First-principles data

rev-vdW-DF2 predicts that Ge$_{2}$Bi$_{2}$Te$_{5}$ in R3m ((0001) biaxial strain, ε = +2.25%) has a volume of 32.6 A^3/atom.
DFT (PBEsol) predicts that CuF2 in P42/mnm has a volume of 11.2 A^3/atom. Experimentally, CuF2 (P21/c) has a volume of 11.57 Å³/atom (diffraction).
r2SCAN meta-GGA gives cubic La2O3 in Ia-3 (+0.8% biaxial strain in the (111) plane) a volume of 18.6 A^3/atom. Experimentally, unstrained La2O3 (Ia-3) has a volume of 18.62 Å³/atom (diffraction).
MACE-MPA-0 (machine-learned potential) predicts that ZnNiO$_{2}$ in R$\bar{3}$m has a volume of 9.9 A^3/atom.
GFN1-xTB (tight binding) gives SiSn in P3m1 ((11$\bar{2}$0) biaxial strain, ε = +1%) a volume of 27.5 A^3/atom.
DFT-LDA predicts that MgZn$_{2}$SSe$_{2}$ in P$\bar{3}$m1 has a volume of 17.5 A^3/atom.
MACE-MPA-0 (machine-learned potential) predicts that NaLiC$_{2}$ in C2/c ((001) biaxial strain, ε = -1.5%) has a volume of 14.4 A^3/atom.
SevenNet-0 (machine-learned potential) predicts that BaIn$_{2}$SiGe in I4mm has a volume of 27.2 A^3/atom.
DFT (PBE) predicts that HfZrS$_{4}$ in P$\bar{4}$m2 has a volume of 20.7 A^3/atom.
PET-MAD-S 1.6 (machine-learned potential) gives elemental silver in Fm$\bar{3}$m (at p = 4.5 GPa) a volume of 16.6 A^3/atom. When Ag (Fm-3m) at ambient pressure is measured, the volume is 17.05 Å³/atom (293 K, diffraction).
PBE+D3(BJ) predicts that Tl2SbBi in P4/mmm has a volume of 29.5 A^3/atom.
DFT (PBEsol) predicts that alpha-cristobalite-type carbon dioxide (at p = 6 GPa) has a volume of 7.2 A^3/atom. As measured, CO2 (Pa-3) at ambient pressure has a volume of 14.82 Å³/atom (150 K, diffraction).
DFT (PBE) predicts that HfSi6C4Ge3 in R3m has a volume of 14.8 A^3/atom.
DFT (PBEsol) gives anti-Ruddlesden-Popper Ca4Sb2O in I4/mmm a volume of 24.9 A^3/atom. As measured, it has a volume of 25.53 Å³/atom (diffraction).
PW91 predicts that YPbPS in P4/mmm has a volume of 24.5 A^3/atom.
DFT (PBEsol) predicts that ZnSO4 in Pnma (+0.8% uniaxial strain along [010]) has a volume of 11.5 A^3/atom. When unstrained ZnSO4 (Pnma) is measured, the volume is 11.55 Å³/atom (diffraction).